Computed values

| formula | symmetry | case | experiment | functional | remark | result |
|---|---|---|---|---|---|---|
| rhombohedral Cd₅MgS₆ | No. 146 | Zn_{Cd} center (site 3 of 3), 1 in every 20 substituted | - | HSE06 | - | computed largest energy gap near the Fermi level 2.544 eV; computed HOMO-LUMO energy gap ΔEHL 2.544 eV |
| monoclinic Sb₂SeTe₂ | No. 12 | sheet, 1-layer | - | rev-vdW-DF2 | - | electron affinity 4.6 eV |
| cubic PtCs₂I₆ | No. 225 | neutral Vac_{I} center, supercell size: 36 atoms | undoped PtCs2I6 (Fm-3m): optical gap = 1.3 eV (powder, UV-vis-NIR with integrating sphere) | HSE06 | - | computed largest energy gap near the Fermi level 1.021 eV; computed HOMO-LUMO energy gap ΔEHL 1.021 eV; net spin magnetic moment per cell 1 Bohr magnetons; largest local spin magnetic moment μ_spin 0.400 Bohr magnetons |
| rhombohedral SnGa₂CaO₆ | No. 148 | - | - | HISS | - | elastic stiffness constant C44 39.17 GPa; highest zone-center phonon frequency of the computed cell 654.1 1/cm; ν_VRH 0.279; polycrystalline longitudinal sound velocity 6.496 km s⁻¹; aggregate shear-wave velocity VS 3.594 km s⁻¹; θD from the mean sound velocity 510.5 K |
| tetragonal Al₄Ag₅ | No. 139 | neutral Cᵢ center, supercell size: 27 atoms | - | r2SCAN | - | max. displacement of host atoms 0.436 Å |
| monoclinic SnCdPb₃Te₅ | No. 8 | (0 1 0) surface plane, film 9.0 angstroms in thickness | - | PBEsol | - | ionization potential (IP) 4.8 eV |
| Mn6BSiGe | P-6 | - | - | r2SCAN | - | E_form -0.3 eV atom⁻¹ |
| Fe5Pt3PdNi | P4mm | - | - | r2SCAN | without LO-TO splitting | ω_max(Γ) 263 1/cm |
| orthorhombic Ba₂Pd₄SbBi₃ | No. 21 | Ge_{Bi} center (4-fold site), 1 in every 9 substituted | - | PBEsol | - | substitutional energy -0.2 eV |
| orthorhombic Ce₂Si₇ | No. 65 | (1 1 0) surface plane, film 11.4 angstroms in thickness | - | HSE06 | - | computed band-gap energy 0.0 eV |
| triclinic SnInSe₃ | No. 2 | neutral Vac_{Se} center (next to 2 In and 1 Sn), vs. pure elements, 30 atoms/cell | - | PBEsol | - | energy of formation 1.0 eV |
| tetragonal Co₄HfAs₂ | No. 136 | (1 0 0) surface plane, film 10.4 angstroms in thickness | - | PBEsol | - | total magnetic moment per atom 0.6 Bohr magnetons per atom |
| rhombohedral SnPb₂Mg₂S₅ | No. 160 | - | - | HSE06 | - | computed band-gap energy 0.8 eV |
| monoclinic CdMg₅S₆ | No. 12 | (0 1 0) surface plane, film 11.1 angstroms in thickness | - | HSE12 | - | ionization potential (IP) 5.8 eV |
| w-BN | No. 186 | F_{N} center, 1 in every 36 substituted | - | r2SCAN | - | a 2.546 Å; length of lattice vector c 4.262 Å; average of the 4 shortest interatomic distances from the doping site 1.837 Å; ΔV/V (per-atom volumes) 1.424 % |
| monoclinic GaFe₈Hf₃ | No. 8 | neutral Vac_{Fe} center (site 3 of 4), supercell size: 36 atoms | - | r²SCAN+rVV10 | - | density of states within about 0.4 eV of the Fermi energy 0.630 states/eV per atom; spin polarization near the Fermi level -24.16 %; net spin magnetic moment per cell 44.68 Bohr magnetons; largest local spin magnetic moment μ_spin 2.560 Bohr magnetons |
| triclinic Sn₇SiGe₈ | No. 1 | neutral Si_{Sn} center (site 1 of 7), vs. pure elements, 32 atoms/cell | - | r2SCAN | - | energy of formation 0.4 eV |
| tetragonal Ru₂K₄OCl₁₀ | No. 139 | Se_{Cl} center (1-fold site), 1 in every 20 substituted | - | GW (G0W0 from r²SCAN) | - | computed largest energy gap near the Fermi level 1.444 eV; computed HOMO-LUMO energy gap ΔEHL 1.444 eV |
| rhombohedral AgPtRu₂ | No. 160 | (112̄0) surface plane, film 5.4 angstroms in thickness | - | r2SCAN | - | surface energy per unit area 2.2 J m⁻² |
| rhombohedral Zr₃NO | No. 148 | neutral Vac_{Zr} center, supercell size: 30 atoms | - | r2SCAN | - | mean radial displacement of the defect's first coordination shell (positive outward) 0.127 Å; max. displacement of host atoms 0.209 Å |
| orthorhombic InPd₇Ge₂ | No. 69 | Sb_{Ge} center, 1 in every 6 substituted | - | r2SCAN | - | density of states within about 0.4 eV of the Fermi energy 0.321 states/eV per atom |
| cubic SnFeMn₂ | No. 216 | - | - | PBEsol | doubtful | density of states within about 0.2 eV of the Fermi energy 0.468 states/eV per atom; ⟨vF⟩ 1.609 10⁵ m/s; spin polarization near the Fermi level 85.99 %; G_VRH 82.89 GPa; VRH-averaged elastic modulus E 211.1 GPa; elastic stiffness constant C11 213.2 GPa |
| tetragonal Al₅Cu₃Co | No. 119 | - | - | EAM (force field) | - | lowest zone-center optical phonon frequency (negative if imaginary) 14.56 1/cm |
| trigonal TlPdYb | No. 157 | Ga_{Tl} center, 1 in every 9 substituted | - | PBEsol | - | density of states within about 0.4 eV of the Fermi energy 3.839 states/eV per atom |
| hexagonal Sn₃Ni | No. 176 | - | - | BLYP | - | density of states within about 0.2 eV of the Fermi energy 0.383 states/eV per atom |
| rhombohedral Mg₂BaLi₂Si₂ | No. 166 | Cd_{Li} center, 1 in every 14 substituted | - | PBEsol | - | substitutional energy 0.3 eV |
| HfZr2S6 | P-31m | - | - | LDA | - | G_VRH 33.77 GPa; VRH-averaged elastic modulus E 81.89 GPa; elastic stiffness constant C11 153.0 GPa; elastic stiffness constant C12 32.05 GPa; elastic stiffness constant C13 12.04 GPa; elastic stiffness constant C33 59.37 GPa |
| 413 MAX phase AlTi₄N₃ | - | P_{N} center (site 2 of 2), doped with 4.17% phosphorus | - | LDA | - | computed HOMO-LUMO energy gap ΔEHL 0.000 eV |
| orthorhombic NaHF₂ | No. 58 | (0 0 1) surface plane, film 8.6 angstroms in thickness | - | r2SCAN | - | surface energy per unit area 0.4 J m⁻² |
| MnS2 | Pm | neutral S vacancy (site 2 of 4), 24-atom cell | - | r²SCAN+rVV10 | doubtful: a label or description may not fit the structure that was computed | net spin magnetic moment per cell 0.082 Bohr magnetons; largest local spin magnetic moment μ_spin 3.333 Bohr magnetons |
| rhombohedral Sn₄Cu₂Ni | No. 166 | (101̄1) surface plane, film 10.8 angstroms in thickness | - | r2SCAN | - | surface energy per unit area 0.7 J m⁻² |
| La4Ag2As4SO | Cm | - | - | r²SCAN0 | - | computed band-gap energy 1.4 eV |